AgO2Sm (space group No. 166) was studied in an optimally tuned hybrid (remark: 4f levels left out), where its theoretical E_gap equals 4.41 eV.
Within hybrid DFT (HSE06), copper aluminum ditelluride (space group No. 122) is found to have a theoretical E_gap of 2.22 eV. As measured, it has a band gap of 2.18 eV (single crystal, 80 K, absorption edge from transmission and reflection).
Within DFT (r2SCAN), Heusler Au2InZr is found to have a theoretical E_gap of 0.00 eV.
Be2Mn (space group No. 194) was studied in DFT (r2SCAN), where its theoretical E_gap equals 0.00 eV.
Within hybrid DFT (HSE06), BaCuDyTe3 (space group No. 63) (remark: 4f levels left out) is found to have a theoretical E_gap of 1.11 eV.
Within hybrid DFT (HSE06), O19Os6Sr4 (space group No. 197) is found to have a theoretical E_gap of 1.23 eV.
Within HSEsol, MgP2Sr2 (space group No. 36) is found to have a theoretical E_gap of 1.89 eV.
Within GW (G0W0 from r2SCAN), Ca7N6Si (space group No. 60) (start: r²SCAN) is found to have a theoretical E_gap of 3.15 eV.